{"formula": "argutite (germanium dioxide)", "case": "neutral lithium in an interstitial position, 24-atom supercell, O-rich conditions", "xc": "GGA-PBEsol", "formation energy [eV]": 0.4}
{"formula": "NbBiCl", "sg": "P3m1", "xc": "PBE+D3(BJ)", "lattice constant a [Å]": 3.235, "lattice constant c [Å]": 7.503, "density [g/cm³]": 8.237, "mean distance to the nearest neighbour [Å]": 2.697, "mean spacing of the layers [Å]": 7.503}
{"formula": "InAlSb2", "sg": "P3m1", "case": "(11-20) surface, 4.5 Å film", "xc": "GGA-PBEsol", "electron affinity [eV]": 3.8}
{"formula": "Mg3ZnSe2S2", "sg": "Cm", "xc": "GGA-PBE", "volume [Å³ per atom]": 24}
{"formula": "RuGe2", "sg": "Fm-3m", "case": "(111) face, film 13.5 angstroms in thickness", "xc": "MACE-MPA-0 (machine-learned potential)", "surface energy [J/m²]": 0.6}
{"formula": "GaAl4P4As", "sg": "R3m", "xc": "PET-MAD-S 1.6+D3(BJ) (machine-learned potential)", "shear modulus (Hill average) [GPa]": 46.76, "Young's modulus (Hill average) [GPa]": 117.3, "elastic constant C11 [GPa]": 150.7, "elastic constant C12 [GPa]": 48.47, "elastic constant C13 [GPa]": 38.51, "elastic constant C33 [GPa]": 162.4}
{"formula": "TiAg", "sg": "P4/nmm", "case": "(100) surface, 5.7 Å film", "xc": "DFT-LDA", "surface energy [J/m²]": 2.0}
{"formula": "Cd4ZnHgSSe5", "sg": "P1", "xc": "HSE03", "theoretical band gap [eV]": 1.2}
{"formula": "Ta6C2N", "sg": "P312", "case": "neutral carbon vacancy (site 1 of 2), 27-atom simulation cell, with respect to the elemental phases", "xc": "r²SCAN", "formation energy [eV]": 2.7}
{"formula": "Cd4I3Br3Cl2", "case": "sheet", "xc": "PBE+D3", "remark": "doubtful", "ionization energy [eV]": 6.4}
{"formula": "ScAlN2", "sg": "P3m1", "xc": "GGA-PBE", "lattice constant a [Å]": 3.340, "lattice constant c [Å]": 5.210, "density [g/cm³]": 3.298, "mean distance to the nearest neighbour [Å]": 1.953, "shortest distance between two atoms [Å]": 1.891}
{"formula": "iron selenide", "sg": "P63/mmc", "case": "(10-10) face, film 9.7 angstroms in thickness", "xc": "MACE-MPA-0 (machine-learned potential)", "surface energy [J/m²]": 0.4}
{"formula": "Y2Al3SnSi", "sg": "Cm", "xc": "GGA-PBEsol", "volume [Å³ per atom]": 20}
{"formula": "ZrTi2H3", "sg": "Pm", "case": "Mo substituting for Ti (site 2 of 2), 1 in 8", "xc": "GGA-PBE", "density of states within about 0.4 eV of the Fermi level [states/eV per atom]": 0.645}
{"formula": "SnO2", "sg": "P63mc", "case": "sheet, 1 layer", "xc": "r2SCAN+D3(BJ)", "hole mass (harmonic mean over directions) [m_e]": 3.449}
{"formula": "Fe4Si3Ge", "sg": "R3", "case": "neutral silicon on the iron site (next to 6 Fe, 1 Ge and 6 Si), 32-atom simulation cell, with respect to the elemental phases", "xc": "GGA-PBEsol", "remark": "doubtful", "formation energy [eV]": 1.4}
{"formula": "IrCo2", "sg": "C2/c", "case": "(001) face, film 8.3 angstroms in thickness", "xc": "GGA-PBE", "density of states within about 0.2 eV of the Fermi level [states/eV per atom]": 1.489, "spin polarisation near the Fermi level [%]": -16.20, "largest spin moment on one atom [μB]": 1.775}
{"formula": "Cu2O", "sg": "Pn-3m", "case": "(111) surface, 7.3 Å film", "xc": "HSEsol", "theoretical smallest direct gap [eV]": 1.986, "measured": "bulk Cu2O (Pn-3m): band gap = 2.17 eV (0 K)"}
{"formula": "Al5PAs4", "sg": "R3m", "xc": "HSEsol", "theoretical widest gap near the Fermi level [eV]": 2.029, "theoretical gap between filled and empty levels [eV]": 2.029}
{"formula": "V2MnFe", "sg": "P4/mmm", "case": "(110) face, film 8.0 angstroms in thickness", "xc": "MACE-MPA-0 (machine-learned potential)", "surface energy [J/m²]": 2.6}
{"formula": "HfNi2Si2", "sg": "I4/mmm", "case": "antimony-for-silicon substitution, 1 out of 10", "xc": "GGA-PBEsol", "density of states within about 0.4 eV of the Fermi level [states/eV per atom]": 0.495}
{"formula": "SrCu2O2", "sg": "Fddd", "case": "silver-for-strontium substitution, 1 out of 6", "xc": "LAK", "remark": "doubtful", "net spin moment of the cell [μB]": 1}
{"formula": "HgZnSe2O8", "sg": "Pm", "xc": "PW91", "formation energy [eV per atom]": -0.6}
{"formula": "BiSb3S3Te3", "sg": "Cm", "case": "sheet, 1 layer", "xc": "PET-MAD-S 1.6+D3(BJ) (machine-learned potential)", "formation energy [eV per atom]": -0.2}
{"formula": "magnesium metasilicate", "sg": "C2/m", "xc": "MACE-MPA-0 (machine-learned potential)", "volume [Å³ per atom]": 9, "measured": "MgSiO3 (Pbca): volume = 10.40 Å³/atom (diffraction)"}
{"formula": "cubic lithium iodide", "case": "(001) face, film 5.9 angstroms in thickness", "xc": "GGA-PBEsol", "ionization energy [eV]": 6.1, "measured": "LiI (Fm-3m): ionisation energy = 7.3 eV (photoemission threshold)"}
{"formula": "GaAlB4N6", "sg": "P3m1", "xc": "MACE-MPA-0 (machine-learned potential)", "formation energy [eV per atom]": -0.8}
{"formula": "TaGeSi", "sg": "P3212", "case": "(0001) surface, 13.4 Å film", "xc": "PET-MAD-S 1.6 (machine-learned potential)", "surface energy [J/m²]": 2.0}
{"formula": "Ru3Ir", "sg": "Imm2", "case": "(100) face, film 8.1 angstroms in thickness", "xc": "PET-OMAD-S (machine-learned potential)", "surface energy [J/m²]": 3.6}
{"formula": "Ag2CS3", "sg": "Cmc21", "xc": "SevenNet-0 (machine-learned potential)", "shear modulus (Hill average) [GPa]": 7.27, "Young's modulus (Hill average) [GPa]": 19.73, "highest zone-centre vibration of the computed cell [cm⁻¹]": 860.4, "Poisson's ratio (Hill average)": 0.357, "longitudinal speed of sound in a polycrystal [km/s]": 2.747, "transverse speed of sound in a polycrystal [km/s]": 1.295}
{"formula": "Si2CGe", "sg": "P3m1", "case": "neutral silicon on the germanium site (site 2 of 2), supercell size: 32 atoms", "xc": "GGA-PBEsol", "density of states within about 0.4 eV of the Fermi level [states/eV per atom]": 0.194}
{"formula": "Ge3Sn", "sg": "P-3m1", "xc": "HSE", "remark": "doubtful: the step to a band edge, which was taken from another method's bands, may not hold here", "theoretical band gap [eV]": 0.0}